Experimentally, unstrained TeVO4 (P21/c) has a volume of 12.78 Å³/atom (diffraction).
Task: estimate the r²SCAN result for α-TeVO4 (biaxial ε∥ = +1.5%, (100) plane).
Answer: mean atomic volume 13.0 Å3/atom

Q: What does GGA-PBEsol give for Co1 Hf1 Si1 (Pnma) (biaxial ε∥ = +2.4%, (001) plane)?
A: The mean atomic volume is 14.4 Å3/atom.

Task: estimate the SevenNet-0 (machine-learned potential) result for Ca4 O10 Ti3 (I4/mmm).
Answer: mean atomic volume 12.2 Å3/atom

Task: estimate the r²SCAN result for Ge12 Pb3 Si1 (R3m).
Answer: mean atomic volume 25.9 Å3/atom

Q: What does r²SCAN give for ordered Na0.5Li0.5BaNb2O6 (I4/mmm) (at a pressure of 9 GPa)?
A: The mean atomic volume is 12.3 Å3/atom.

Task: estimate the PET-OMAD-S (machine-learned potential) result for SnGe2C4Si (I-4).
Answer: mean atomic volume 12.4 Å3/atom

Q: What does r²SCAN give for Nb5P (Cmmm)?
A: The mean atomic volume is 16.9 Å3/atom.

Task: estimate the GGA-PBEsol result for Al3 Se2 Te2 (C2/m) (biaxial ε∥ = +1.5%, (100) plane).
Answer: mean atomic volume 23.4 Å3/atom

Task: estimate the Stillinger-Weber (force field) result for Hg1 Te3 Zn2 (Imm2).
Answer: mean atomic volume 30.1 Å3/atom

Task: estimate the GGA-PBEsol result for Heusler Mn2VAl (Fm-3m) (remark: doubtful).
Answer: mean atomic volume 11.8 Å3/atom

Task: estimate the r²SCAN result for Pd1 Tl6 (P4/mmm).
Answer: mean atomic volume 28.0 Å3/atom

Task: estimate the GGA-PBEsol result for Nb2GaC MAX phase (P6_3/mmc).
Answer: mean atomic volume 14.1 Å3/atom

Task: estimate the Stillinger-Weber (force field) result for ordered Cd0.8Zn0.2Se (I-4) (biaxial ε∥ = -3.6%, (001) plane).
Answer: mean atomic volume 25.5 Å3/atom

Q: What does GGA-PBEsol give for Ag3 Au1 Ba2 Ge4 (P-4m2) (at a pressure of 6 GPa)?
A: The mean atomic volume is 20.8 Å3/atom.

Task: estimate the GGA-PBEsol result for Ir1 Ni7 (Fm-3m) (ε_[001] = +3%, uniaxial).
Answer: mean atomic volume 11.0 Å3/atom

Q: What does GGA-PBEsol give for ordered LiTaSe0.5Te1.5 (P3m1) (at a pressure of 4 GPa)?
A: The mean atomic volume is 19.7 Å3/atom.